First-principles data

Q: What does r2SCAN+D4 give for the (001) surface of Bi2O2Te [I4/mmm, tetragonal]?
A: The specific surface energy is 0.59 J/m^2.

Q: What does DFT (r2SCAN) give for Na3Ca2NbO6 [Fddd, orthorhombic]?
A: The calculated energy gap is 4.22 eV.

Task: estimate the DFT (r2SCAN) result for Na4BiNb3O12 [R-3].
Answer: cell volume per atom 13.2 A^3/atom

Task: estimate the DFT (r2SCAN) result for the (111) surface of NbW2B [Pmmn, orthorhombic].
Answer: specific surface energy 3.36 J/m^2

Q: What does hybrid DFT (HSE06) give for ZnSn3O7 [P2/m, monoclinic]?
A: The enthalpy of formation is -1.62 eV/atom.

Task: estimate the r2SCAN+rVV10 result for TlLaTe2 [R-3m, rhombohedral].
Answer: mass per unit volume 6.65 g cm⁻³ and E_coh per atom 4.22 eV/atom

In the lab, MgO (rocksalt, Fm-3m) shows a highest zone-centre phonon of 396 cm⁻¹ (single crystal, 300 K, infrared spectroscopic ellipsometry).
Task: estimate the DFT (r2SCAN) result for MgO [P63/mmc] (remark: without LO-TO splitting).
Answer: highest-frequency Γ mode without LO–TO splitting 718 cm⁻¹

Task: estimate the hybrid DFT (HSE06) result for LiH2AsO4 [C2/m].
Answer: calculated energy gap 4.76 eV

Q: What does DFT (r2SCAN) give for La6MoO12 [R-3, rhombohedral]?
A: The cell volume per atom is 16.0 A^3/atom.

Q: What does r2SCAN+rVV10 give for NaLiAc2O2Te2 [P4/nmm, tetragonal]?
A: The bulk modulus is 53 GPa.

Task: estimate the DD-RSH-CAM result for Mg3SiO [C2/c, monoclinic].
Answer: calculated energy gap 1.28 eV

Q: What does derived from a search for surface states (r2SCAN) give for Sr4GeSi3O8(OH)8 [P2] (remark: may differ on a face or cut of like energy)?
A: The fraction of the bulk semilocal band gap retained at the surface is 91 %.

Q: What does hybrid DFT (HSE06) give for AgAl9P4Se8 [C2]?
A: The calculated energy gap is 2.03 eV.

Q: What does the study of a defect (r2SCAN, against HSE06's band edges) give for a gold interstitial defect in SrAcAlTiO6 [P4/nmm, tetragonal]?
A: The E_f(defect) at E_F = (E_V + E_C)/2 for the most favorable chemical potentials is 7.19 eV and the interstitial incorporation energy of gold from its elemental phase, with the Fermi level at the centre of the band gap is 7.19 eV.

Q: What does DFT (r2SCAN) give for Sr6ScAl(BO3)6 [R-3]?
A: The net magnetization is 0.00 μB/atom.

Task: estimate the DFT (r2SCAN) result for MnAl2O5 [Cc, monoclinic].
Answer: bulk modulus 230 GPa

Task: estimate the DFT (r2SCAN) result for the (02-21) surface of Na3Ti8N12 [P-3m1, trigonal].
Answer: specific surface energy 1.14 J/m^2

Q: What does hybrid DFT (HSE06) give for LiMg7V15AsO32 [Cm, monoclinic] (remark: the magnetic order is undecided)?
A: The net magnetization is 0.12 μB/atom.

Task: estimate the DFT (r2SCAN) result for Pd16B3 [C2/c, monoclinic].
Answer: E_ads(H) from r2SCAN -0.63 eV and E_ads(O) from r2SCAN 0.28 eV

Task: estimate the r2SCAN+U result for Ni16Si7PoO32 [P-43m, cubic].
Answer: enthalpy of formation -1.92 eV/atom

Q: What does DFT (r2SCAN) give for the (100) surface of Ni3Si2 [Cmcm, orthorhombic] (remark: on (100), nearest to Ni)?
A: The dissociation barrier of adsorbed H2O (r2SCAN) is 0.80 eV, the activation barrier E_a for dissociative adsorption of H2O(g) calculated with the r2SCAN functional is 0.31 eV, the E_FS(H2O dissociation, adjacent fragments, r²SCAN) is -0.41 eV and the H2O dissociation TS energy (r2SCAN) is 0.31 eV.

Task: estimate the DFT (r2SCAN) result for the (010) surface of NiPt6Al2 [Fmmm, orthorhombic].
Answer: r²SCAN adsorption energy E_ads of molecularly adsorbed H2O -0.35 eV

Q: What does DFT (r2SCAN) give for the (111) surface of Be5Ge2Si3N10 [C222, orthorhombic] (remark: may be polar)?
A: The specific surface energy is 2.81 J/m^2.

Task: estimate the DFT (r2SCAN) result for La2CrRuO6 [P21/c, monoclinic].
Answer: calculated energy gap 0.42 eV

Task: estimate the hybrid DFT (HSE06) result for Ca2Y2O5 [R-3m, rhombohedral].
Answer: calculated smallest direct band-gap energy E_g,dir 5.89 eV

Q: What does DFT (r2SCAN) give for SrThRh2 [Pmmn, orthorhombic]?
A: The mass per unit volume is 8.78 g cm⁻³, the ΔE vs. competing phases is 0 meV/atom and the N(E_F) is 0.37 per eV per atom.

Task: estimate the DFT-PBEsol result for the (10-10) surface of Ge2Nb9S6 [P-62m, hexagonal].
Answer: specific surface energy 1.05 J/m^2

Q: What does DD-r2SCANH with spin-orbit coupling give for Sr6BeTh6F30 [R-3, rhombohedral]?
A: The calculated energy gap is 2.58 eV.

Task: estimate the r2SCAN+rVV10 result for Sr3Cr4P4 [I4/mmm].
Answer: cell volume per atom 21.7 A^3/atom

Task: estimate the r2SCAN+rVV10 result for the (110) surface of Cs5RbPtTe2 [Pnma].
Answer: specific surface energy 0.31 J/m^2

Task: estimate the DFT (r2SCAN) result for Hf6Sn3C4 [P63/mmc, hexagonal].
Answer: net magnetization 0.00 μB/atom

Task: estimate the PBE0 result for tetragonal LaVO4 [I41/amd].
Answer: net magnetization 0.00 μB/atom